Calculated properties

TaNb3Mo4 (space group P2/m) | PET-OMat-S (machine-learned potential) | formation energy -0.07 eV per atom
chalcopyrite CuBSe2 (space group I-42d) | PET-MAD-S 1.6 (machine-learned potential) | formation energy -0.21 eV per atom
Ga4Al3P3As4 (space group R3m) | r2SCAN | formation energy -0.56 eV per atom
Ag2Mn2TiSe6 (space group P-31m) | PBEsol | formation energy -0.45 eV per atom
Sr3YAu4Al4 (space group Pm) | r2SCAN | formation energy -0.70 eV per atom
Al5PAs4 (space group Imm2) | SCAN (remark: doubtful: it includes the strain energy of another functional's geometry) | formation energy -0.63 eV per atom
BaScSn (space group P4/nmm) | MACE-MPA-0 (machine-learned potential) | formation energy -0.59 eV per atom
Mg2Hg4S2TeSe3 (space group Cm) | PBEsol | formation energy -0.54 eV per atom
MnFe5Ni (space group R3m) | PBEsol (remark: doubtful) | formation energy 0.04 eV per atom
Nb8Ru3IrCo12 (space group R-3m) | PBEsol | formation energy -0.19 eV per atom
TiCo2Al2 (space group I4mm) | SOGGA (remark: doubtful: it includes the strain energy of another functional's geometry) | formation energy -0.51 eV per atom
PtGeSe (space group Pca21) | rMS-RPBEl (remark: doubtful: it includes the strain energy of another functional's geometry) | formation energy -0.53 eV per atom
Hf6HgPb2 (space group P-62m) | r2SCAN | formation energy -0.09 eV per atom
Y3GaSe2 (space group Immm) | optPBE-vdW (remark: doubtful: it includes the strain energy of another functional's geometry) | formation energy -1.50 eV per atom
ScTaGa (space group P4/nmm) | rev-vdW-DF2 (remark: doubtful: it includes the strain energy of another functional's geometry) | formation energy -0.38 eV per atom
Cu2Sn3Pb (space group Pn-3m) | r2SCAN | formation energy 0.13 eV per atom
TiWO5 (space group Cm) | PBEsol | formation energy -2.51 eV per atom
YNiAl3 (space group Pnma) | LDA (remark: doubtful: it includes the strain energy of another functional's geometry) | formation energy -0.63 eV per atom; vs measured: formation enthalpy = -299 kJ/mol (high-temperature direct synthesis calorimetry)
Fe8Ir (space group I4/mmm) | vdW-DF-C09 (remark: doubtful: it includes the strain energy of another functional's geometry) | formation energy 0.02 eV per atom
SrPt2Ge (space group P63/mmc) | r2SCAN | formation energy -0.77 eV per atom
ScSbTe (space group I4/mmm) | PBEsol | formation energy -0.89 eV per atom
Hf2CSi (space group P63/mmc) | r2SCAN | formation energy -0.87 eV per atom
MnFe6Ge6 (space group P6/mmm) | PBEsol | formation energy -0.16 eV per atom
Ca8As4BrClI2 (space group P2/m) | r2SCAN | formation energy -1.79 eV per atom